First-principles data

When unstrained OsHfP (P-62m) is measured, the band gap is 0 eV (a metal, no gap). Within PBEsol, hexagonal OsHfP (space group P-62m, hexagonal) (at the lattice parameters of TiOsP) is found to have a theoretical E_g of 0.00 eV. Within ωB97X, MgZnSe2 (space group R-3m) (-3.6% biaxial strain in the (10-10) plane) is found to have a theoretical E_g of 5.40 eV. trigonal Zr3S4Te2 (space group P3m1, trigonal) (biaxial ε_∥ = -3%, (0001) plane) was studied in HSE12s, where its theoretical E_g equals 0.00 eV. Within HSE06, Hf2Pt2ZnHg (space group P-1) is found to have a theoretical E_g of 0.00 eV. Experimentally, unstrained SnGaKS4 (cubic, Pa-3) has a band gap of 2.1 eV. tetragonal SnGaKS4 (space group I-4, tetragonal) (biaxial ε_∥ = -1.5%, (001) plane) was studied in HSE06, where its theoretical E_g equals 3.63 eV. When Ga2S3 (Cc) is measured, the band gap is 2.8 eV. Ga2S3 (space group Imm2) was studied in HSE06, where its theoretical E_g equals 2.64 eV. When unstrained InSb (F-43m) is measured, the band gap is 0.16 eV. wurtzite InSb (space group P63mc) (-0.75% uniaxial strain along [0001]) was studied in r2SCAN+D4+SOC, where its theoretical E_g equals 0.00 eV. Within r2SCAN+SOC, monoclinic ordered ZnGeP1.5Sb0.5 (space group C2, monoclinic) is found to have a theoretical E_g of 0.94 eV.